Computed values

Compound  Space group  System  experiment  Method  Remark  Calculated band gap [eV]
tetragonal Au3ZnGa2  P4/mmm, no. 123  keeping the Ir3ZnGa2 lattice  -  HSE12s  -  0.00
cubic TiIrPdCu  F-43m, no. 216  -  -  r²SCAN  -  0.00
orthorhombic In3P2Sb  Imm2, no. 44  -  -  HISS  -  0.91
orthorhombic Ta4Au  Fmmm, no. 69  -  -  r²SCAN+SOC  -  0.00
tetragonal AgCu2AuSn2  I4mm, no. 107  -  -  HSE06  -  0.00
trigonal ZnSbP  P3m1, no. 156  keeping the HgSbP lattice  -  HSE06  -  0.00
Ti2TaSn  Cmcm  -  -  HSE06  -  0.00
InGa2N3  P3m1  +1.2% biaxial strain in the (0001) plane  -  ωB97X  -  6.21
trigonal NaLiTa2S4  P-3m1, no. 164  -  -  HSE06  -  1.05
monoclinic AuNO2F6  P2/m, no. 10  at 2 GPa  -  r²SCAN+D3(BJ)  doubtful  2.41
cubic perovskite BaTiO3  -  -  band gap 3.41 eV (thermal gap from high-temperature equilibrium conductivity (above 600 C), conductivity minimum vs PO2)  PBEsol  -  1.82
orthorhombic MgHfNiPd  Cmm2, no. 35  -  -  PBEsol  -  0.00
tetragonal Mo3Cu2Al  P4/mmm, no. 123  -  -  HSE06  -  0.00
Rb3KI8  Cm  -  -  PBEsol  -  1.18
B35 FeGe  -  (10-10)-plane biaxial strain: +1.5%  unstrained FeGe (hexagonal kagome (CoSn type), P6/mmm): band gap 0 eV (metallic, no gap)  HISS  -  0.00
orthorhombic LaPdInGa2  F222, no. 22  -  -  PBEsol  -  0.00
Fr2AsP2  Fmmm  -  -  HSE06  -  1.20
rhombohedral Mg4HgSTe4  R3m, no. 160  -  -  HSE06  -  1.46
orthorhombic TaTiW  Imma, no. 74  -  -  LDA  -  0.00
tetragonal LaMg2Zn2  I4/mmm, no. 139  -  -  HSE06  -  0.00
trigonal BaRuFeO6  P312, no. 149  -  -  PBEsol  doubtful  0.00
tetragonal InGaSb2  I-42d, no. 122  -  Ga0.5In0.5Sb (alloy, F-43m): band gap 0.43 eV  PBE0  -  1.00
cubic MgO2  Pa-3, no. 205  -  MgO2 (Pa-3): optical gap 4.41 eV (nanostructure, UV-Vis absorption)  HSE06  -  6.21
Ba2SiS4  Ama2  -  -  DD-r²SCANH  -  4.87